At the HSE06 hybrid DFT level, SrGa2Se2Te2 (space group Cccm) shows a computed smallest direct gap of 1.921 eV, a hole mass (harmonic mean over directions) of 0.589 m_e, a shear modulus (Hill average) of 15.67 GPa, a Young's modulus (Hill average) of 39.52 GPa, a Poisson's ratio (Hill average) of 0.261 and a longitudinal speed of sound in a polycrystal of 3.131 km/s.
According to HSE06 hybrid DFT, cesium lead bromide (space group R-3c, rhombohedral) ((0001) plane strained biaxially by +1.5%) has a computed smallest direct gap of 2.623 eV, an energy relative to the unstrained cell of 1.674 meV/atom and a mean in-plane stress, positive in tension of 0.433 GPa.
According to HSE06 hybrid DFT, Ca1 F1 H2 Rb1 (space group P4/mmm, tetragonal) (uniaxially strained by +1.6% along [100], zero transverse strain) has a computed smallest direct gap of 4.253 eV.
According to r2SCAN meta-GGA, WZ gallium arsenide has a computed smallest direct gap of 0.967 eV. When GaAs (sphalerite, F-43m) is measured, the band gap is 1.43 eV (at Γ).
At the DD-RSH-CAM level, Bi1 O6 Sb1 Sr2 (space group R-3, rhombohedral) (pressurized to 4 GPa) shows a computed smallest direct gap of 5.071 eV.
According to TASK, hafnon (hafnium silicate) ((110) biaxial strain, ε∥ = +2%, ε⊥ = 0) has a computed smallest direct gap of 6.931 eV.
At the r2SCAN+D3(BJ) level, Al1 As1 S1 Si1 (space group P3m1, trigonal) shows a computed smallest direct gap of 2.395 eV.
At the HSE06 hybrid DFT level, Ca1 Cd1 Na1 Sb1 (space group F-43m, cubic) (constrained to the NaCaCdBi lattice) shows a computed smallest direct gap of 0.253 eV.
According to r2SCAN meta-GGA, Cd2 Mg2 S3 Te1 (space group R3m, rhombohedral) has a computed smallest direct gap of 0.780 eV.
According to HISS, Ca3 Se4 Sn1 (space group P4/mmm, tetragonal) (pressurized to 2 GPa) has a computed smallest direct gap of 0.662 eV.
According to HSE06 hybrid DFT, Al1 Cd1 Sb1 Se1 (space group R3m, rhombohedral) ((0001) plane strained biaxially by -3.6%) has a computed smallest direct gap of 1.058 eV.
At the TPSSh level, As1 Ga1 Sr1 (space group P3m1, trigonal) (constrained to the SrGaSb lattice) shows a computed smallest direct gap of 1.187 eV.
According to DD-RSH-CAM, O8 P2 Sr1 Ti1 (space group C2/m, monoclinic) has a computed smallest direct gap of 6.659 eV.
At the B3LYP level, In3Ga4P4As3 (space group R3m) shows a computed smallest direct gap of 1.154 eV.
According to HSE06 hybrid DFT, Na1 Te1 (space group Pbam, orthorhombic) has a computed smallest direct gap of 0.801 eV.
According to HSE06 hybrid DFT, Al1 As1 Ga1 In2 P3 (space group Cm, monoclinic) ((010) biaxial strain, ε∥ = +1%, ε⊥ = 0) has a computed smallest direct gap of 1.608 eV.
At the r2SCAN+D3(BJ) level, AlGeS (space group R-3m) shows a computed smallest direct gap of 0.879 eV.
At the r2SCAN0 level, HgMgSe2 (space group Pmc21) (+2.4% biaxial strain in the (001) plane) shows a computed smallest direct gap of 2.373 eV.
According to PBEsol0, rhombohedral aluminum carbide has a computed smallest direct gap of 3.593 eV.
At the DFT-LDA level, epsilon-indium monoselenide shows a computed smallest direct gap of 0.163 eV. In the lab, it shows a band gap of 1.31 eV (4 K, near-band-edge photoluminescence peak).
At the DFT-LDA level, F6 Ga1 Y1 (space group R-3, rhombohedral) (constrained to the InGaF₆ lattice) shows a computed smallest direct gap of 6.836 eV.
According to DFT-LDA, vacancy-ordered double perovskite cesium hafnium bromide (space group Fm-3m, cubic) (initial space group: Fm-3m) has a computed smallest direct gap of 3.122 eV.
At the HSE06 hybrid DFT level, stannite Cu₂HgGeS₄ ((110) plane strained biaxially by -0.5%) shows a computed smallest direct gap of 1.184 eV, an energy relative to the unstrained cell of 0.421 meV/atom and a mean in-plane stress, positive in tension of -0.665 GPa. Experiment gives unstrained Cu2HgGeS4 (high-temperature orthorhombic, Pmn21) a band gap of 1.6 eV.
According to r2SCAN0, HgYOSe (space group C2) (on the lattice of HgBiOSe) has a computed smallest direct gap of 3.391 eV.